formula, symmetry, case, functional, remark, result, measured
rhombohedral InSbSeTe2, No. 160, "isolated sheet, 2 layers", r2SCAN+rVV10, doubtful, work function φ 4.33 eV, -
orthorhombic Mn2S3Zn, No. 71, -, PBEsol, not the ground state, average DOS within approximately ±0.2 eV of the Fermi level 0.530 states/eV per atom; DOS spin polarization near E_F -18.24 %; G_VRH 42.62 GPa; Young's modulus (Voigt–Reuss–Hill average) 105.6 GPa; largest atomic spin magnetic moment 3.761 Bohr magnetons; ν_VRH 0.239, -
HfSeTe, -, "substitutional Sb impurity at the Se site in a sheet, 25% Sb", LDA, doubtful, work function φ 5.41 eV, -
hexagonal Al2BaP2, No. 194, "(11-20) surface plane, 4.0 Å film", PBE, -, avg. NN distance r_NN 2.478 angstrom; film thickness measured between the outermost atomic centers 2.758 angstrom; shortest interatomic distance 2.313 angstrom, -
corundum-type O3V2, No. 167, "(0001) surface plane, 7.2 Å film", PBE, -, work function φ 3.27 eV, O3V2 (R-3c): work function = 4.9 eV (photoemission spectroscopy)
monoclinic AlAs2Ga, No. 8, "substitutional Hg impurity at the Ga site (site 3 of 3), 1 in 9", HSE06, -, calculated largest eigenvalue gap in the neighborhood of the Fermi level 1.227 eV; calculated electronic gap between occupied and empty levels 0.000 eV; largest atomic spin magnetic moment 0.100 Bohr magnetons, -
beta-NaFeO2-type MgN2Si, -, "neutral interstitial Mg, 32-atom cell, from the pure elements", r2SCAN, doubtful: it includes the strain energy of another functional's geometry, formation enthalpy 7.90 eV, -
HfZr, -, "film with its surfaces parallel to the (11-20) planes, about 10 Å thick, with Li for the outermost Hf", AM05, -, average DOS within approximately ±0.2 eV of the Fermi level 1.122 states/eV per atom, -
wurtzite CdTe, P63mc, "(11-20) surface, 9.3 Å film", PBE, -, electron affinity (EA) 3.86 eV, CdTe (F-43m): electron affinity = 4.28 eV
tetragonal HfSiV, No. 129, "(100) surface plane, 7.2 Å film", r2SCAN, -, avg. NN distance r_NN 2.556 angstrom; film thickness measured between the outermost atomic centers 5.571 angstrom; shortest interatomic distance 2.498 angstrom, -
Pt, -, -, PBEsol, -, atomic volume 15.0 A^3/atom, volume = 15.09 Å³/atom (diffraction)
monoclinic CaMn5S6, No. 12, -, PBE, not the ground state, "a 12.27 angstrom; cell parameter along the b axis 3.708 angstrom; c-axis lattice parameter 10.58 angstrom; theoretical density 3.873 g cm⁻³; avg. NN distance r_NN 2.571 angstrom; ∠(a, c) of the conventional cell 115.3 degrees", -
tetragonal Be2CaGe2, No. 129, "neutral Ge vacancy (4-fold site), 30-atom cell, from the pure elements", PET-OMat-S (machine-learned potential), -, formation enthalpy 0.61 eV, -
trigonal AsGaInSb, No. 156, -, PBEsol, -, average DOS within approximately ±0.2 eV of the Fermi level 0.093 states/eV per atom, -
monoclinic Br7Ca4I, No. 8, -, r2SCAN, -, effective mass of electrons 0.77 mₑ, -
GaAl4As4Sb, R3m, "(11-20) surface, 6.1 Å film", PET-MAD-S 1.6 (machine-learned potential), -, γ_surf 0.79 J/m^2, -
B2 InPd, -, -, PBE, -, average DOS within approximately ±0.4 eV of the Fermi level 0.340 states/eV per atom, -
alpha-quartz BeF2, P3121, "(0001) surface, 8.8 Å film", HSE06@PBE, -, calculated E_g^dir 9.454 eV, -
BCo, -, "film with its surfaces parallel to the (100) planes, about 8 Å thick", PW91, -, average DOS within approximately ±0.2 eV of the Fermi level 0.741 states/eV per atom, -
PbCdSeTe, R3m, "(11-20) surface, 4.3 Å film", PET-OMAD-S (machine-learned potential), -, γ_surf 0.19 J/m^2, -
trigonal GaInPSb, No. 156, "neutral P on the In site, under -2.4% of biaxial strain in the (0001) plane (on the ordered crystal's own axes), 36-atom cell, from the pure elements", LDA, doubtful: it includes the strain energy of another functional's geometry, formation enthalpy 2.19 eV, -
orthorhombic PtSiTi, No. 62, "(010) surface plane, 5.7 Å film", HSEsol, -, calculated energy band gap 0.00 eV, -
orthorhombic CdO4SnZn, No. 26, -, RPBE, -, effective mass of electrons 0.17 mₑ, -
MoWB8, P-1, -, PBE, -, calculated energy band gap 0.00 eV, -